DFT results

Calculations on monoclinic Nb3AsP2 in C2, No. 5 with r2SCAN yield an a of 4.781 Å, a lattice constant b of 11.55 Å, a unit cell dimension c of 7.540 Å, a ρ_calc of 6.972 g cm⁻³, an average nearest-neighbour interatomic distance of 2.546 Å and a lattice parameter β (conventional cell) of 108.0 degrees. In experiments on ZnGeN2 (Pna21), the volume is 11.40 Å³/atom (diffraction). Calculations on orthorhombic zinc germanium nitride with revPBE+D3(BJ) yield an average volume per atom of 12 Å^3/atom.